With vdW-DF-cx, we obtain for MgAg2SiSe4 [I-42m] (remark: without LO-TO splitting) a highest Γ-point phonon frequency of 408 cm-1.

With r2SCAN, we obtain for Gd2Mn2Si5Ge [Amm2, No. 38] a density of states within about 0.2 eV of the Fermi energy of 0.519 states/eV per atom, a spin polarization ratio near the Fermi energy of -30.90 %, a Voigt–Reuss–Hill shear modulus of 51.09 GPa, an isotropic Young's modulus in the Voigt–Reuss–Hill (VRH) scheme of 130.8 GPa, a largest single-site spin moment (m_max) of 7.026 μ_B and a Hill-averaged Poisson ratio of 0.280.

With PBEsol, we obtain for γ-Ge3N4 [Fd-3m] (-1% uniaxial strain along [001]) (remark: without LO-TO splitting) a highest Γ-point phonon frequency of 831 cm-1. Experiment gives unstrained Ge3N4 (Fd-3m) a highest zone-centre phonon of 856 cm⁻¹ (powder, Raman spectroscopy).

With HSE06, we obtain for Y2Cu3Ga [Cm, No. 8] a density of states within about 0.2 eV of the Fermi energy of 0.518 states/eV per atom.